Simulation summary

- SnGaPt2Mg4 (P-6m2, no. 187): r²SCAN a-axis length 4.490 Å, c-axis length 8.534 Å, density ρ 7.530 g/cc, mean nearest-neighbour distance 2.676 Å, minimum distance from Pt to its nearest neighbors 2.593 Å, maximum distance from Pt to its first-shell neighbors 3.008 Å
- GaInRb2As2O (Cm, no. 8), at 2 GPa: HSE a-axis length 12.51 Å, lattice parameter b 4.121 Å, c-axis length 7.883 Å, density ρ 4.976 g/cc, mean nearest-neighbour distance 2.428 Å, minimum distance from Rb to its nearest neighbors 3.027 Å
- Ti3ZrB2 (Cm, no. 8): r²SCAN a-axis length 11.64 Å, lattice parameter b 3.105 Å, c-axis length 4.755 Å, density ρ 5.064 g/cc, mean nearest-neighbour distance 2.203 Å
- BaSrNi2Sn2 (Cm), +1.5% biaxial strain in the (001) plane: r²SCAN a-axis length 12.67 Å, lattice parameter b 4.484 Å, c-axis length 5.823 Å, density ρ 5.947 g/cc, mean nearest-neighbour distance 2.669 Å, perpendicular strain ε_⊥ along the (001) normal -1.249 %
- Co2TiZr2Si3 (Cmc21, no. 36), +1% biaxial strain in the (001) plane: r²SCAN a-axis length 3.793 Å, lattice parameter b 10.03 Å, c-axis length 12.61 Å, density ρ 5.988 g/cc, mean nearest-neighbour distance 2.427 Å, minimum distance from Si to its nearest neighbors 2.252 Å
- C5H6N2O5 (P-1, no. 2), -2.4% biaxial strain in the (001) plane: r²SCAN+D3(BJ) a-axis length 5.658 Å, lattice parameter b 6.466 Å, c-axis length 9.596 Å, density ρ 1.847 g/cc, mean nearest-neighbour distance 1.112 Å, minimum distance from C to its nearest neighbors 1.078 Å; vs experiment: C5H6N2O5 (P-1): a = 5.899, b = 6.929, c = 9.592 Å (single crystal, 298 K, single-crystal X-ray diffraction, on the paper's own axes)
- chrysene (C18H12), at 0.5 GPa: HSE06+D3 a-axis length 22.37 Å, lattice parameter b 5.947 Å, c-axis length 8.301 Å, density ρ 1.381 g/cc, mean nearest-neighbour distance 1.147 Å, minimum distance from C to its nearest neighbors 1.079 Å; vs experiment: C18H12 (C2/c): b = 6.196 Å (X-ray diffraction, on the paper's own axes)
- In4Ga3P6Sb (R3m): r²SCAN a-axis length 4.110 Å, c-axis length 70.63 Å, density ρ 4.706 g/cc, mean nearest-neighbour distance 2.473 Å
- hexagonal Mn3Ge: r²SCAN a-axis length 5.461 Å, c-axis length 4.382 Å, density ρ 6.967 g/cc, mean nearest-neighbour distance 2.688 Å, minimum distance from Mn to its nearest neighbors 2.688 Å, maximum distance from Mn to its first-shell neighbors 2.763 Å; vs experiment: a = 5.36, c = 4.32 Å (hexagonal DO19)
- Pt9CrTi2 (P4/mmm, no. 123), -2% biaxial strain in the (110) plane: GGA-PBEsol a-axis length 3.885 Å, c-axis length 11.44 Å, density ρ 18.32 g/cc, mean nearest-neighbour distance 2.688 Å, minimum distance from Pt to its nearest neighbors 2.681 Å, maximum distance from Pt to its first-shell neighbors 2.800 Å
- C10H9N3 (P-1, no. 2): HSE06+D3 a-axis length 7.866 Å, lattice parameter b 7.921 Å, c-axis length 8.284 Å, density ρ 1.291 g/cc, mean nearest-neighbour distance 1.150 Å, minimum distance from N to its nearest neighbors 1.157 Å; vs experiment: a = 8.008, b = 8.161, c = 8.197 Å (single crystal, 200 K, single-crystal X-ray diffraction, on the paper's own axes)
- Ba6Se4S (C2/m), -1% biaxial strain in the (100) plane: r²SCAN a-axis length 8.151 Å, lattice parameter b 13.83 Å, c-axis length 8.017 Å, density ρ 4.565 g/cc, mean nearest-neighbour distance 3.250 Å, minimum distance from S to its nearest neighbors 3.215 Å
- Cd2La2Ge (Cmcm, no. 63), -0.75% uniaxial strain along [100]: r²SCAN a-axis length 4.268 Å, lattice parameter b 28.58 Å, c-axis length 4.645 Å, density ρ 6.742 g/cc, mean nearest-neighbour distance 2.957 Å, minimum distance from Cd to its nearest neighbors 2.724 Å
- AgAuF6 (P312, no. 149): r²SCAN a-axis length 5.098 Å, c-axis length 5.148 Å, density ρ 6.003 g/cc
- V2TaHfO6 (R3, no. 146), at 20 GPa: r²SCAN a-axis length 4.989 Å, c-axis length 14.46 Å, density ρ 8.907 g/cc, mean nearest-neighbour distance 1.999 Å, minimum distance from V to its nearest neighbors 2.000 Å, maximum distance from V to its first-shell neighbors 2.077 Å
- CrCo (Pnma), at 10 GPa: r²SCAN a-axis length 4.246 Å, lattice parameter b 3.915 Å, c-axis length 4.910 Å, density ρ 9.028 g/cc, mean nearest-neighbour distance 2.390 Å, minimum distance from Cr to its nearest neighbors 2.390 Å
- C10H4N2S2 (P21/c, no. 14): r²SCAN+D3(BJ) a-axis length 3.818 Å, lattice parameter b 9.744 Å, c-axis length 11.79 Å, density ρ 1.639 g/cc, mean nearest-neighbour distance 1.238 Å, β (conventional cell) 92.39 degrees; vs experiment: a = 3.908, b = 9.883, c = 12.009 Å (single crystal, 293 K, single-crystal X-ray diffraction, on the paper's own axes)
- CoPt5Mn2 (P3m1, no. 156), +3% biaxial strain in the (0001) plane: GGA-PBEsol a-axis length 2.815 Å, c-axis length 16.96 Å, density ρ 16.33 g/cc, mean nearest-neighbour distance 2.591 Å, minimum distance from Co to its nearest neighbors 2.435 Å, maximum distance from Co to its first-shell neighbors 2.815 Å
- β-TiAl2O5 (Cmcm, no. 63), -2.4% biaxial strain in the (001) plane: r²SCAN a-axis length 3.509 Å, lattice parameter b 9.124 Å, c-axis length 9.873 Å, density ρ 3.821 g/cc, mean nearest-neighbour distance 1.819 Å, minimum distance from O to its nearest neighbors 1.798 Å; vs experiment: TiAl2O5 (orthorhombic pseudobrookite type, Cmcm): a = 3.593, b = 9.431, c = 9.637 Å (powder, 300 K, Cmcm setting, time-of-flight neutron diffraction, on the paper's own axes); unstrained TiAl2O5 (Cmcm): density 3.68 g/cm³
- Ni5Pr (P6/mmm, no. 191), +1.6% biaxial strain in the (0001) plane: GGA-PBEsol a-axis length 4.864 Å, c-axis length 3.893 Å, density ρ 9.044 g/cc, mean nearest-neighbour distance 2.468 Å, minimum distance from Pr to its nearest neighbors 2.808 Å, maximum distance from Pr to its first-shell neighbors 3.115 Å; vs experiment: unstrained Ni5Pr (CaCu5 type, P6/mmm): density 8.55 g/cm³ (X-ray density from lattice constants); unstrained Ni5Pr (P6/mmm): a = 4.958, c = 3.98 Å (diffraction)
- C7H9N (C2/c, no. 15), at 3 GPa: HSE06+D3 a-axis length 12.19 Å, lattice parameter b 5.966 Å, c-axis length 8.779 Å, density ρ 1.390 g/cc, mean nearest-neighbour distance 1.136 Å, minimum distance from N to its nearest neighbors 1.327 Å
- Co2RuGeSi2 (Amm2, no. 38), +2% uniaxial strain along [001]: GGA-PBEsol a-axis length 2.839 Å, lattice parameter b 4.008 Å, c-axis length 12.37 Å, density ρ 8.207 g/cc, mean nearest-neighbour distance 2.448 Å, minimum distance from Si to its nearest neighbors 2.427 Å
- Bi2ZnGd2 (Ibam, no. 72): PBE+U a-axis length 6.870 Å, lattice parameter b 13.07 Å, c-axis length 6.485 Å
- AlGa4N2As3 (R3m, no. 160), at 15 GPa: r²SCAN a-axis length 3.508 Å, c-axis length 44.17 Å, density ρ 5.910 g/cc, mean nearest-neighbour distance 2.107 Å, minimum distance from As to its nearest neighbors 2.268 Å, maximum distance from As to its first-shell neighbors 2.350 Å